Calculated properties

| Crystal | Space group | Method | Result | measured |
|---|---|---|---|---|
| CsClF4 | Immm | HSE06 | calculated least direct gap 5.47 eV | - |
| B2O3 (boron oxide) | P41212 | HSE06 | calculated least direct gap 7.51 eV; density 1.80 g/cm³ | B2O3 (amorphous): density = 1.81 g/cm³ (298 K) |
| MoNICl2 | P-1 | HSE06 | calculated least direct gap 1.54 eV | - |
| orthorhombic zinc silicon nitride | Pna21 | HSE06 | calculated least direct gap 5.16 eV; density 4.90 g/cm³; energy above competing phases -184 meV/atom | - |
| LiInW2O8 (lithium indium tungstate) | P2 | r2SCANh | calculated least direct gap 4.52 eV; density 7.43 g/cm³; energy above competing phases 6 meV/atom | LiInW2O8 (C2/c): density = 7.42 g/cm³ (X-ray density, X-ray diffraction) |
| GeBr2 (germanium dibromide) | Pmn21 | HSE06 | calculated least direct gap 2.65 eV | - |
| Zn3H2Cl4 | C222 | HSE06 | calculated least direct gap 5.70 eV | - |
| La2MgZrO6 | Fm-3m | HSE06 | calculated least direct gap 4.24 eV | - |
| Zr3O4Te2 | P4/nmm | HSE06 | calculated least direct gap 1.49 eV | - |
| Na2CdSnTe4 | I-4 | HSE06 | calculated least direct gap 1.92 eV | - |
| ZrNCl (zirconium nitride chloride) | P4/nmm | HSE06 | calculated least direct gap 3.50 eV | ZrNCl (R-3m): smallest direct gap = 3.4 eV (at an unstated temperature, by optical absorption) |
| RbCrF4 | P4/mmm | r2SCAN+rVV10 | calculated least direct gap 2.65 eV | - |